{"compound": "CoAl5", "space_group": "P4/mmm", "method": "EAM (force field)", "bulk modulus K [GPa]": 82}
{"compound": "SrZn2N2", "space_group": "P2/m", "system": "-1.6% uniaxial strain along [100]", "method": "PET-MAD-S 1.6 (machine-learned potential)", "cell volume per atom [A^3/atom]": 14.7}
{"compound": "zinc pyroarsenate", "space_group": "#12", "method": "MACE-MPA-0 (machine-learned potential)", "cell volume per atom [A^3/atom]": 12.5, "lab value": "Zn2As2O7 (C2/c): volume = 12.13 Å³/atom (240 K, diffraction)"}
{"compound": "Hf2TiNb2N5", "space_group": "#71", "system": "biaxially strained by +2.25% in the (010) plane", "method": "MACE-MPA-0 (machine-learned potential)", "E_strain [meV per atom]": 15.72, "avg. in-plane stress (+ = tension) [GPa]": 9.751}